Computed values

When tetragonal TlCaCsF₄ in I4mm, #107 is calculated with DD-r²SCANH+SOC, the calculated direct band gap is 7.395 eV.
When cubic CS₂ in Pa-3, #205 is calculated with rVV10, the calculated direct band gap is 3.016 eV.
When monoclinic Ga₃Ag₂LiO₆ in C2/m, #12 is calculated with mTASK, the calculated direct band gap is 2.355 eV.
We ran B1WC on trigonal RhNaS₂ in P-3m1, #164 and found that its calculated direct band gap is 2.201 eV.
Experimentally, Se (P3221) has a smallest direct gap of 1.95 eV (at an unstated temperature). We ran DFT-LDA on Se in R-3 and found that its calculated direct band gap is 0.780 eV.
We ran GW (G0W0 from HSE06) on BaAu2SiTe3Se in P1 (+0.8% uniaxial strain along [100]) and found that its calculated direct band gap is 1.672 eV.
When tetragonal Li₂AgPS₄ in I-42m, #121 (under +4.5% shear between [100] and [001]) is calculated with rSCAN, the calculated direct band gap is 2.944 eV.
When C2HgN2Se2 in P21/c is calculated with MN12-SX, the calculated direct band gap is 3.337 eV.
When monoclinic Pb₃Se₂Te in C2/c, #15 is calculated with HSE06 hybrid DFT, the calculated direct band gap is 0.949 eV.
When MgSO4 in Cmcm (at 7.5 GPa) is calculated with r²SCAN50, the calculated direct band gap is 12.33 eV.
We ran DD-RSH-CAM+SOC on monoclinic Mg₂Pb₂SeSTe₂ in Pm, #6 and found that its calculated direct band gap is 1.160 eV.
We ran TASK on trigonal ZnMg₂P₂ in P3m1, #156 and found that its calculated direct band gap is 2.658 eV.
When tetragonal AgLiB₂Te₄ in I-4, #82 is calculated with optB86b-vdW, the calculated direct band gap is 1.440 eV.
When cubic PdScAs in F-43m, #216 is calculated with mBEEF, the calculated direct band gap is 0.620 eV.
We ran HSE06 hybrid DFT on tetragonal CdMgSe₂ in I-42d, #122 and found that its calculated direct band gap is 2.538 eV.
When Li10N3Br in P-6m2 (+2% biaxial strain in the (0001) plane) is calculated with HSE06 hybrid DFT, the calculated direct band gap is 2.812 eV, the energy relative to the unstrained structure is 3.396 meV atom⁻¹ and the mean in-plane stress σ∥ (positive = tensile) is 2.349 GPa.